DFT results

monoclinic KHgAu(CN)3 [C2/m]; r2SCAN+rVV10; computed E_gap: 2.93 eV
orthorhombic Ba3Ca3Sb4 [Pmc21]; r2SCAN meta-GGA; average volume per atom: 38.9 Å^3/atom
hexagonal Ba2CaGa6 [P6/mmm]; r2SCAN meta-GGA; average volume per atom: 26.6 Å^3/atom
Nb3Ni7B2 [R-3m]; r2SCAN meta-GGA; max. atomic moment: 0.63 Bohr magnetons; saturation magnetization: 0.00 T; abs((N_↑ − N_↓)/(N_↑ + N_↓)) at EF: 0.0 %; energy advantage of parallel spin alignment over the best alternative arrangement: -5 meV per magnetic atom
Te8IBr [P1]; rev-vdW-DF2; net spin moment: 0.00 μ_B/atom
triclinic RbAg2NbS4 [P1]; r2SCAN+rVV10; average volume per atom: 27.4 Å^3/atom
cubic LuWO2 [Fm-3m]; r2SCAN meta-GGA; max. atomic moment: 0.50 Bohr magnetons; saturation magnetization: 0.20 T; abs((N_↑ − N_↓)/(N_↑ + N_↓)) at EF: 54 %; energy advantage of parallel spin alignment over the best alternative arrangement: 29 meV per magnetic atom
orthorhombic Cs2PtO2 [Immm]; r2SCAN+rVV10; average volume per atom: 20.0 Å^3/atom
trigonal Mg2ZrBr6 [P-3m1]; r2SCAN+rVV10 (remark: the magnetic order is undecided); net spin moment: 0.00 μ_B/atom
monoclinic YbScNiSi2 [C2/m]; r2SCAN meta-GGA; average volume per atom: 17.3 Å^3/atom
orthorhombic Lu2RuC2 [Pnma]; r2SCAN meta-GGA; average volume per atom: 14.9 Å^3/atom
orthorhombic KO2 [Immm]; r2SCAN+rVV10; average volume per atom: 16.3 Å^3/atom; vs measured: KO2 (I4/mmm): volume 18.16 Å³/atom (diffraction)
NbSeI [R3m]; r2SCAN+rVV10; density ρ: 6.23 g/cm^3; decomposition energy ΔEd (compound minus competing phases): -27 meV atom⁻¹; cohesive energy (E_coh): 4.56 eV per atom
rhombohedral Sr2CrOsO6 [R32]; r2SCAN+U; max. atomic moment: 2.29 Bohr magnetons; saturation magnetization: 0.00 T; energy advantage of parallel spin alignment over the best alternative arrangement: -279 meV per magnetic atom; vs measured: Sr2CrOsO6 (R-3): ordered moment 2.03 μB (for Cr, give or take 0.3, at 2 K, by neutron diffraction, on a powder); Sr2CrOsO6 (R-3): saturation moment per atom 0.022 μB (polycrystal, 4.5 K, vibrating-sample magnetometry up to 35 T)
hexagonal Nb4ReN3H2 [P-6m2]; r2SCAN meta-GGA; net spin moment: 0.00 μ_B/atom
trigonal RbBiO3 [P3]; r2SCAN meta-GGA; average volume per atom: 18.7 Å^3/atom
Sr3CrRuO7 [I4mm]; r2SCAN meta-GGA; max. atomic moment: 1.98 Bohr magnetons; saturation magnetization: 0.01 T; abs((N_↑ − N_↓)/(N_↑ + N_↓)) at EF: 95 %; energy advantage of parallel spin alignment over the best alternative arrangement: -64 meV per magnetic atom
tetragonal Na3InP2 [I-42d]; r2SCAN meta-GGA; net spin moment: 0.00 μ_B/atom
Ir2Se2BrCl [P2/m]; r2SCAN+rVV10; ΔEf: -0.44 eV per atom
chalcopyrite MgGeAs2; HSE06 hybrid DFT; computed minimum vertical gap between the valence and conduction bands: 1.50 eV; density ρ: 4.14 g/cm^3; decomposition energy ΔEd (compound minus competing phases): 7 meV atom⁻¹
trigonal Ga4B9N9Se4 [P3m1]; r2SCAN+rVV10; average volume per atom: 14.0 Å^3/atom
tetragonal Mo5B3 [I4/mcm], nonmagnetic calculation; r2SCAN meta-GGA; computed E_gap: 0.00 eV
cubic LaCu12Be [Fm-3c]; r2SCAN+rVV10; ΔEf: -0.10 eV per atom
monoclinic SrCd2TeO6 [P21]; r2SCAN+rVV10; computed E_gap: 1.99 eV
Li4Fe5(PO4)6 [P1]; r2SCAN+U; max. atomic moment: 4.02 Bohr magnetons; saturation magnetization: 0.10 T; energy advantage of parallel spin alignment over the best alternative arrangement: -16 meV per magnetic atom
rhombohedral BeCr6GeO12 [R3c]; r2SCAN+U; net spin moment: 0.00 μ_B/atom
CuSiNS [Pca21]; DFT (PBE); average volume per atom: 15.5 Å^3/atom
rhombohedral Hg3Te2Br2 [R32]; optB86b-vdW; computed E_gap: 1.73 eV; vs measured: Hg3Te2Br2 (cubic, I213): band gap 2.7 eV
rhombohedral H3PO [R3m]; r2SCAN+D4; ΔEf: -0.54 eV per atom
Zr6CoIn2 [P-62m]; r2SCAN meta-GGA; net spin moment: 0.18 μ_B/atom
ThFeNi2Pt2 [Cmmm]; r2SCAN meta-GGA; ΔEf: -0.68 eV per atom
monoclinic Cu5Sn2Te7 [C2]; r2SCAN+rVV10; net spin moment: 0.00 μ_B/atom